First-principles data

Within PBE, Ge₂N₈Si₃Sn in Pm, no. 6 (+1% strain applied along the [010] axis) is found to have a volume per atom of 12.2 Å^3/atom.

Within PET-MAD-S 1.6 (machine-learned potential), Al₂C₃Ti₅ MAX phase (ε_biax = +0.5% in the (101̄0) plane) is found to have a volume per atom of 13.3 Å^3/atom.

Within EAM (force field), CoPdCu in P-3m1 (+1.5% biaxial strain in the (0001) plane) is found to have a volume per atom of 13.1 Å^3/atom.

Within PBE, CGePbSn in P4̄m2, no. 115 is found to have a volume per atom of 24.2 Å^3/atom.

Within Stillinger-Weber (force field), Zn5S4Se in R3m is found to have a volume per atom of 20.4 Å^3/atom.

Within PBE, CsCl-type CoSi is found to have a volume per atom of 10.9 Å^3/atom.

Within PBEsol, GeNa₂NiO₄ in P3̄m1, no. 164 is found to have a volume per atom of 12.7 Å^3/atom.

Within PBEsol, Cd₃Se₂SnTe₂ in C2/m, no. 12 (ε_biax = +2% in the (001) plane) is found to have a volume per atom of 26.2 Å^3/atom.

Li2AgF3 in C2/m was studied in PBE, where its volume per atom equals 11.2 Å^3/atom.

Within PBE, MoTi in Cmmm, no. 65 (4 GPa) is found to have a volume per atom of 15.6 Å^3/atom.

Within PBEsol, PtAl2 in P-3m1 is found to have a volume per atom of 15.3 Å^3/atom. Experiment gives PtAl2 (Fm-3m) a volume of 17.20 Å³/atom (diffraction).

Within PBE+D3(BJ), MoNbS₄ in R3m, no. 160 is found to have a volume per atom of 17.7 Å^3/atom.

Within SevenNet-l3i5 (machine-learned potential), N₅TiW₄ in I4/m, no. 87 (3 GPa) is found to have a volume per atom of 10.2 Å^3/atom.

HgMgO₈W₂ in P2, no. 3 was studied in PBE, where its volume per atom equals 12.5 Å^3/atom.

Within revPBE, Si₃Sn in P4̄m2, no. 115 (+2.25% strain applied along the [110] axis) is found to have a volume per atom of 24.5 Å^3/atom.

Ni₃P₄Ru₃ in Pmm2, no. 25 (-1.6% strain applied along the [001] axis) was studied in PBE, where its volume per atom equals 13.0 Å^3/atom.